Computed values

At the HSE06 level, SnGe5Se5Te in P3m1 (at 1.5 GPa) (remark: without LO-TO splitting) shows a highest-frequency Γ mode without LO–TO splitting of 207 1/cm.
At the HISS level, tetragonal VGa3 in I4/mmm shows a mean atomic volume of 14.1 A^3/atom.
At the GW (G0W0 from HSE06) level, rhombohedral potassium hexafluoroosmate(V) (KOsF6) in R-3 shows a theoretical bandgap energy of 6.49 eV.
According to r2SCAN, rhombohedral InGaAl2N4 in R-3m (ε_[0001] = -1%, uniaxial) has a mean ε_trans of 0.143 %.
At the r2SCAN level, tetragonal aluminum arsenate (AlAsO4) in I41md shows an electron band mass of 0.33 m_e.
According to HSE06, AlB3As4 in R3m (at 8 GPa) has a theoretical direct band gap of 1.756 eV.
At the HSE12s level, tetragonal PdPb2 in I4/mcm (cell parameters taken from PdIn2) shows a theoretical bandgap energy of 0.00 eV. When unstrained PdPb2 (I4/mcm) is measured, the band gap is 0 eV (a metal, no gap).
At the r2SCANh level, trigonal BaSnSeO6 in P312 shows a theoretical direct band gap of 3.966 eV.
According to TASK, cubic BeHg3S4 in P-43m has a theoretical bandgap energy of 1.42 eV.
According to PET-OMat-S (machine-learned potential), monoclinic Cu4SnSiS6 in Cm ((001) in-plane biaxial strain of -2.4%) has an energy relative to the unstrained structure of 9.050 meV atom⁻¹ and an average in-plane stress (tensile positive) of -3.313 GPa.
At the LDA level, cubic InCuSb in F-43m shows a minimum optical phonon frequency ω_min at the Γ point (imaginary modes negative) of 110.7 1/cm.
According to PBEsol, Ag4Cu in Immm has an enthalpy of formation of 0.06 eV atom⁻¹.